{"compound": "As2 In3 P1", "space_group": "#44", "system": "(100) facet, film thickness 8.5 Å", "experiment": "bulk As2 In3 P1 (alloy, F-43m): band gap 0.7 eV (0 K, transmission edge and photoluminescence)", "method": "PW91", "calculated lowest direct band-gap energy E_dir [eV]": 1.032}
{"compound": "Co1 Cu1 Ge2", "space_group": "#31", "system": "(100) facet, film thickness 8.7 Å", "method": "r2SCAN", "density of electronic states g(E) within roughly 0.2 eV on either side of the Fermi level [states/eV per atom]": 0.566}
{"compound": "As1 Hg1 K1", "space_group": "#194", "system": "Ga on the Hg site (Ga_Hg), 1 of 8 replaced", "method": "r²SCAN+D3(BJ)", "energy of substitution [eV]": 0.20}
{"compound": "LuYO3", "space_group": "P3m1", "system": "(11-20) surface, 5.4 Å film", "method": "HSE06@PBE", "calculated lowest direct band-gap energy E_dir [eV]": 3.978}
{"compound": "Co1 Hf1 Ni1 Si2", "space_group": "#12", "method": "r2SCAN", "average bond length from Hf to its 16 closest atoms [Å]": 2.946}
{"compound": "Hf1 S1 Se3 Sn1", "space_group": "#156", "system": "N on the S site (N_S), 1 of 4 replaced", "method": "HSE06", "remark": "doubtful", "net magnetic moment of the simulation cell (spin only) [μ_B]": 0.498, "largest local spin magnetic moment μ_spin [μ_B]": 0.092}
{"compound": "B4 MgSe", "system": "(10-10) facet, film thickness 14.6 Å", "method": "PBEsol", "E_vac − E_CBM [eV]": 3.71}
{"compound": "Fe2CoRh", "space_group": "Fm-3m", "method": "PBE", "remark": "doubtful: it includes the strain energy of another functional's geometry", "formation enthalpy [eV per atom]": 0.00}